Computed values

In experiments on Cu (Fm-3m), the plasma energy is 9.3 eV (bulk). fcc Cu was studied in DFT (PBEsol), where its N(E) within ~0.2 eV of EF equals 0.299 states/eV per atom, its mean Fermi velocity ⟨vF⟩ equals 10.85 10⁵ m/s, its direction-averaged Drude plasma frequency equals 9.082 eV and its ⟨ρλ⟩ (orientational average) equals 6.507 10⁻¹⁶ Ω m².
Within DFT (r2SCAN), ordered W0.75Mo0.25 (#123) is found to have a N(E) within ~0.2 eV of EF of 0.463 states/eV per atom, a mean Fermi velocity ⟨vF⟩ of 6.462 10⁵ m/s, a Voigt–Reuss–Hill shear modulus of 150.8 GPa, a Hill Young's modulus EH of 389.0 GPa, an elastic tensor component C11 of 503.9 GPa and an elastic tensor component C12 of 226.7 GPa.
Sc6Sn2C (#225) (on the lattice of Sc6Sn2O) was studied in MGGAC, where its N(E) within ~0.2 eV of EF equals 1.043 states/eV per atom.
When Ti (P63/mmc) is measured, the plasma energy is 2.52 eV (Drude fit by eye to infrared optical constants). Ti (#229) was studied in DFT (PBEsol), where its N(E) within ~0.2 eV of EF equals 2.174 states/eV per atom, its mean Fermi velocity ⟨vF⟩ equals 3.127 10⁵ m/s, its direction-averaged Drude plasma frequency equals 6.144 eV and its ⟨ρλ⟩ (orientational average) equals 4.597 10⁻¹⁶ Ω m².
Ta3Ir5 (Amm2) (at 12 GPa) was studied in DFT (PBEsol), where its N(E) within ~0.2 eV of EF equals 0.539 states/eV per atom.
ScZr2MgN (P4/mmm) (+1.6% biaxial strain in the (001) plane) was studied in DFT (PBEsol), where its N(E) within ~0.2 eV of EF equals 0.492 states/eV per atom, its total energy per atom referenced to zero strain equals 7.968 meV atom⁻¹ and its mean in-plane stress σ∥ (positive = tensile) equals 4.287 GPa.
LuScIn (#129) (on the lattice of LaScIn) was studied in AM05, where its N(E) within ~0.2 eV of EF equals 1.501 states/eV per atom.
Within DFT (r2SCAN), ordered In0.8Ga0.2Sb (#160) is found to have a N(E) within ~0.2 eV of EF of 0.032 states/eV per atom, a Voigt–Reuss–Hill shear modulus of 23.58 GPa, a Hill Young's modulus EH of 60.22 GPa, an elastic tensor component C11 of 79.82 GPa, an elastic tensor component C12 of 29.21 GPa and an elastic tensor component C13 of 24.77 GPa.
Within optB88-vdW, BaMgZn2Ga2 (#164) is found to have a N(E) within ~0.2 eV of EF of 0.436 states/eV per atom.
LaRhAl4Si2 (P4/mmm) was studied in MS2, where its N(E) within ~0.2 eV of EF equals 0.282 states/eV per atom.
Within LDA (VWN), BaHfBi2 (#166) (+2% biaxial strain in the (0001) plane, other dimensions held) is found to have a N(E) within ~0.2 eV of EF of 0.259 states/eV per atom and a mean Fermi velocity ⟨vF⟩ of 5.041 10⁵ m/s.
TaNi5 (Cmmm) (-0.75% biaxial strain in the (001) plane) was studied in mBEEF, where its N(E) within ~0.2 eV of EF equals 0.827 states/eV per atom.
SrScIr4 (F-43m) was studied in PBEsol+U, where its N(E) within ~0.2 eV of EF equals 0.914 states/eV per atom.
Within rev-vdW-DF2, HfTe (P-6m2) (at 8 GPa) is found to have a N(E) within ~0.2 eV of EF of 0.113 states/eV per atom.
Ca2Ag3Ga (#8) was studied in PBEsol+D3(BJ), where its N(E) within ~0.2 eV of EF equals 0.550 states/eV per atom.
Within WC, ZrNi2Si2 (#139) is found to have a N(E) within ~0.2 eV of EF of 0.596 states/eV per atom.